monoclinic Pb<sub>3</sub>CdS<sub>4</sub> (space group C2/m, #12) by r²SCAN -> formation energy -0.69 eV per atom
MnFeCoSn (space group Pmmm) by r²SCAN (remark: doubtful) -> volume 14.3 Å³ per atom
tetragonal Ti<sub>2</sub>VSi<sub>2</sub> (space group P4/mbm, #127) by r²SCAN -> formation energy -0.75 eV per atom
hexagonal VNiC (space group P-62m, #189) by PBEsol -> formation energy -0.17 eV per atom
triclinic CsSnAlF<sub>6</sub> (space group P1, #1) by SG4 -> electron effective mass 1.01 electron masses
tetragonal Rb<sub>2</sub>CaCl<sub>2</sub>I<sub>2</sub> (space group I4/mmm, #139), at a pressure of 1.5 GPa by r²SCAN -> static dielectric constant 6.1
rhombohedral ordered Mg<sub>0.5</sub>Hg<sub>0.5</sub>O (space group R-3m, #166), at a pressure of 16 GPa by AM05 -> calculated smallest direct gap 2.120 eV
orthorhombic LaBr<sub>2</sub>Cl (space group Cmcm, #63) by PBEsol -> mean electronic relative permittivity 4.020, long-wavelength refractive index (mean over directions) 2.005
tetragonal BaAg<sub>2</sub>Sn<sub>2</sub> (space group I4/mmm, #139) by WC -> volume 26.3 Å³ per atom; vs measured: volume = 26.26 Å³/atom (diffraction)
rhombohedral BeMg<sub>3</sub>S<sub>2</sub>Te<sub>2</sub> (space group R3m, #160) by PBEsol (remark: without LO-TO splitting) -> highest zone-center phonon 570 cm⁻¹
tetragonal Cu<sub>2</sub>IrMg (space group P4/mmm, #123) by r²SCAN -> formation energy -0.11 eV per atom
HgZnSeS (space group Cc) by PBEsol -> shear modulus (Hill average) 22.29 GPa, Young's modulus (Hill average) 59.83 GPa, highest zone-centre vibration of the computed cell 307.6 cm⁻¹, energy of mixing from HgZnS2 and HgZnSe2 in the I-42d structure 3.378 meV/atom, Poisson's ratio (Hill average) 0.342, longitudinal speed of sound in a polycrystal 3.741 km/s
monoclinic Ba<sub>2</sub>Zn<sub>3</sub>Al (space group Cm, #8) by PBEsol -> calculated band gap 0.00 eV
RhNaF6 (space group R-3), (0001)-plane biaxial strain: -0.8% by r2SCAN+D3(BJ) -> density of states within about 0.2 eV of the Fermi level 0.679 states/eV per atom, spin polarisation near the Fermi level -100 %, largest spin moment on one atom 1.097 μB, energy relative to the unstrained cell 0.086 meV/atom, mean in-plane stress, positive in tension -0.216 GPa
hexagonal LaAuSn (space group P6<sub>3</sub>mc, #186), -2% equibiaxial strain in (0001) by HSE06 -> calculated band gap 0.00 eV
rhombohedral Lu<sub>2</sub>SiS (space group R-3m, #166) by r²SCAN -> density 7.920 g/cm³, mean distance to the nearest neighbour 2.771 Å, lattice constant a 3.919 Å, lattice constant c 19.40 Å, mean distance from the Lu site to its 6 nearest neighbours 2.781 Å
MgPtPdSi (space group Pmmm) by r²SCAN -> density 10.15 g/cm³, mean distance to the nearest neighbour 2.643 Å, lattice constant a 3.345 Å, lattice constant b 4.091 Å, lattice constant c 4.229 Å, mean distance from the Si site to its 12 nearest neighbours 2.760 Å
CaCuRuSi2 (space group I-4m2) by WC -> density of states within about 0.2 eV of the Fermi level 0.552 states/eV per atom
orthorhombic SrPbSb<sub>2</sub>O<sub>4</sub>Cl<sub>2</sub> (space group Amm2, #38) by r²SCAN -> formation energy -1.89 eV per atom
cubic Sc<sub>3</sub>ZrO (space group Pm-3m, #221) by r²SCAN -> bulk modulus 92 GPa
monoclinic MgAuO<sub>2</sub> (space group C2/m, #12) by TASK -> calculated smallest direct gap 1.448 eV
BeCN2 (space group I-4m2), -2% uniaxial strain along [001] by PBEsol (remark: without LO-TO splitting) -> highest zone-center phonon 2175 cm⁻¹
tetragonal CeFeGe<sub>3</sub> (space group I4mm, #107), under uniaxial strain of +2% in the [001] direction, other dimensions fixed by HSE06 -> calculated band gap 0.00 eV; vs measured: unstrained CeFeGe3 (I4mm): band gap = 0 eV (a metal, no gap)
tetragonal WPtCu (space group P4/nmm, #129) by PET-OMat-S (machine-learned potential) -> volume 14.5 Å³ per atom